InSb-I, under an applied pressure of 2 GPa | PET-OMat-S+D3(BJ) (machine-learned potential) | volume: 33.5 Å³ per atom [measured: InSb (F-43m) at ambient pressure: volume = 33.85 Å³/atom (diffraction)]
Ti2SiGe (space group No. 47), biaxially strained by +3% in the (001) plane, cell otherwise fixed | LDA (remark: doubtful) | energy relative to the unstrained cell: 27.94 meV/atom
Ti2PtZn (space group No. 123) | MACE-MPA-0 (machine-learned potential) | volume: 15.7 Å³ per atom
LiInSeTe (space group No. 24) | AM05 | volume: 29.9 Å³ per atom
wurtzite GaN (space group No. 186) | PET-MAD-S 1.6 (machine-learned potential) | formation energy: -0.68 eV per atom [measured: formation enthalpy = -100 kJ/mol]
InGaS2 (space group No. 23) | r²SCAN | volume: 23.5 Å³ per atom
PbHg2SeTe2 (space group No. 44) | HSE06@PBE | calculated smallest direct gap: 0.939 eV
Pd2GeSi (space group No. 25) | GGA-PBEsol | density of states within about 0.2 eV of the Fermi level: 0.422 states/eV per atom | mean Fermi velocity: 6.773 10⁵ m/s
Fe2CoPt (space group No. 47) | LDA | density of states within about 0.2 eV of the Fermi level: 1.247 states/eV per atom | mean Fermi velocity: 2.651 10⁵ m/s | spin polarisation near the Fermi level: -28.50 % | largest spin moment on one atom: 2.502 μB
MgFe20Al2B6 (space group No. 225) | GGA-PBE | formation energy: -0.23 eV per atom
ZrPI, sheet | LDA | mean electron effective mass: 0.54 electron masses
Sn2Sb2Se5 (space group No. 8) | SCAN (remark: doubtful: it includes the strain energy of another functional's geometry) | formation energy: -0.27 eV per atom [measured: Sn2Sb2Se5 (phase not stated): formation enthalpy = -338.6 kJ/mol (298 K, EMF)]
CdSnSbBi (space group No. 25), biaxially strained by -3% in the (100) plane, cell otherwise fixed | rev-vdW-DF2 | density of states within about 0.2 eV of the Fermi level: 0.441 states/eV per atom | mean Fermi velocity: 7.227 10⁵ m/s | mean in-plane stress, positive in tension: -3.243 GPa
Ge5SSeTe3 (space group No. 8), +3% strain applied along the [010] axis | PET-OMat-S (machine-learned potential) | energy relative to the unstrained cell: 3.398 meV/atom | uniaxial stress, positive in tension: 1.425 GPa
In4GaSb2As3 (space group No. 160) | PET-OMat-S (machine-learned potential) | volume: 31.1 Å³ per atom
Mn4HgPb (space group No. 187) | WC | net magnetic moment: 0.03 μB per atom
CoSb2 (space group No. 58), -1% strain applied along the [010] axis | GGA-PBEsol | lattice constant a: 5.559 Å | lattice constant b: 6.265 Å | lattice constant c: 3.352 Å | density: 8.605 g/cm³ | mean distance to the nearest neighbour: 2.501 Å | shortest distance from Co to its first shell of neighbours: 2.501 Å [measured: unstrained CoSb2 (P21/c): density = 8.34 g/cm³ (300 K)]
Cd3HgZn2S6 (space group Cm), -1.2% uniaxial strain along [100] | RPBE | hole mass (harmonic mean over directions): 0.424 m_e
B3NP2 (space group No. 156), +0.75% strain applied along the [11-20] axis | GGA-PBE | mean transverse strain: -0.140 %
SnSi4CGe4 (space group No. 160) | r²SCAN | formation energy: 0.30 eV per atom
Sn2Cd4Se3Te3 (space group No. 156) | PET-OMAD-S (machine-learned potential) (remark: without LO-TO splitting) | highest zone-center phonon frequency: 181 cm⁻¹
HfSiSe (space group No. 129), (001) biaxial strain, ε = +1% | PET-OMat-S (machine-learned potential) (remark: without LO-TO splitting) | highest zone-center phonon frequency: 328 cm⁻¹
rocksalt NbC | GGA-PBE (remark: without LO-TO splitting) | highest zone-center phonon frequency: 517 cm⁻¹ [measured: zone-centre TO phonon = 17 THz (zone-centre optical mode, TO and LO not distinguished)]
Y2ScInN4 (space group No. 160) | GGA-PBEsol | lowest optical phonon at the zone centre (negative if imaginary): 91.23 cm⁻¹ | mean electronic relative permittivity: 9.947